First-principles data

Q: What does SevenNet-l3i5 (machine-learned potential) give for a neutral gallium antisite on the indium site in CuPt-type In0.5Ga0.5P (28-atom host supercell, chemical potentials taken from the elemental phases)?
A: The formation energy is -0.50 eV.

Q: What does HSE06@PBE give for the GaAlO3 (0001) surface (space group R-3) (d_slab = 13.4 Å)?
A: The theoretical band gap is 5.27 eV.
Experiment gives GaAlO3 (alloy, R-3c) a band gap of 6.45 eV (film, XPS energy-loss onset).

Q: What does MACE-MPA-0 (machine-learned potential) give for a neutral O vacancy (site 3 of 3) in Ge3SiO8 (space group C2/m) (36-atom cell, from the pure elements)?
A: The formation energy is 4.26 eV.

Task: estimate the PBE+D3 result for Si12CN15 (space group Pm).
Answer: largest local magnetic moment (spin contribution) 0.840 μ_B

Q: What does SevenNet-l3i5+D3(BJ) (machine-learned potential) give for iodine incorporated on the sulfur sublattice in ordered HfS0.5Se1.5 (space group P3m1) (1 of 4 replaced)?
A: The ΔE_sub is 0.59 eV.

Task: estimate the PBEsol result for the (110) surface of RuNiAl2 (space group P4/mmm) (6.3 Å film).
Answer: mean NN distance 2.492 Å, distance between the top and bottom atomic planes of the slab 4.236 Å and minimum interatomic distance 2.417 Å

Task: estimate the LDA result for the ThCr2Si2-type YIr2Si2 (100) surface (d_slab = 12.0 Å).
Answer: surface energy σ 2.45 J/m2

Q: What does r2SCAN give for a neutral Ni vacancy in a sheet of NiGa2S4 (28-atom cell, from the pure elements)?
A: The formation energy is 2.61 eV.

Task: estimate the PBE result for a (111) slab of cobalt (Co) (space group Fm-3m) (d_slab = 12.2 Å).
Answer: net magnetization 1.68 μ_B/atom

Task: estimate the SevenNet-0 (machine-learned potential) result for Pb3Se2Te (space group P21/m).
Answer: formation energy from the elements -0.53 eV/atom

Task: estimate the HSE06+D3(BJ) result for a 2D sheet of ordered BiSbSe1.5Te1.5 (space group Pm) (1-layer) (remark: doubtful).
Answer: IP 5.45 eV

Q: What does SCAN give for the ordered In0.5Al0.5Sb (11-20) surface (space group P3m1) (d_slab = 8.9 Å)?
A: The theoretical band gap is 1.17 eV.

Task: estimate the SevenNet-l3i5 (machine-learned potential) result for YAgF4 (space group R-3m).
Answer: bulk elastic modulus 67 GPa

Q: What does PBEsol give for a neutral sulfur-site vacancy (site 3 of 4) in TaW3S4Se4 (space group P3m1) (supercell size: 36 atoms)?
A: The average DOS within approximately ±0.4 eV of the Fermi level is 0.209 states/eV per atom.

Q: What does MACE-MPA-0 (machine-learned potential) give for TiWCr2C2 (space group P4mm)?
A: The G_VRH is 143.5 GPa, the isotropic Young's modulus in the Voigt–Reuss–Hill (VRH) scheme is 368.1 GPa, the elastic modulus C11 is 476.7 GPa, the elastic modulus C12 is 258.6 GPa, the elastic modulus C13 is 142.5 GPa and the elastic modulus C33 is 500.6 GPa.

Task: estimate the SevenNet-0 (machine-learned potential) result for the MnNiAs (110) surface (space group F-43m) (d_slab = 4.0 Å).
Answer: surface energy σ 1.18 J/m2

Task: estimate the rev-vdW-DF2 result for a sheet of Sc2Se2Te (space group R3m) (2 layers) (remark: doubtful).
Answer: IP 5.61 eV

Q: What does PBE give for the Zr2AlC MAX phase (11-20) surface (space group P63/mmc) (d_slab = 4.9 Å) (remark: doubtful: it includes the strain energy of another functional's geometry)?
A: The surface energy σ is 2.14 J/m2.

Q: What does LDA give for the L10 AuCu (110) surface (d_slab = 4.0 Å)?
A: The average DOS within approximately ±0.2 eV of the Fermi level is 0.337 states/eV per atom.

Q: What does LDA give for NaIn3 (space group Fm-3m)?
A: The theoretical band gap is 0.00 eV.

Task: estimate the PBE+D3 result for a 2D sheet of γ-zinc dichloride (1-layer).
Answer: IP 7.74 eV

Task: estimate the PBEsol result for the ZrTiNiSi3 (010) surface (space group Amm2) (d_slab = 3.7 Å).
Answer: average DOS within approximately ±0.2 eV of the Fermi level 1.108 states/eV per atom

Task: estimate the PBE+D3(BJ) result for a 2D sheet of niobium diselenide (NbSe2) (space group P63/mmc) (3-layer-thick film).
Answer: mean NN distance 2.591 Å, height difference Δz between the highest and lowest atoms 15.60 Å and mean layer spacing 6.111 Å

Q: What does PBEsol give for germanium incorporated on the tin sublattice in ordered MgSn0.5Si0.5N2 (space group I-4) (1 of 4 replaced)?
A: The ΔE_sub is -0.93 eV.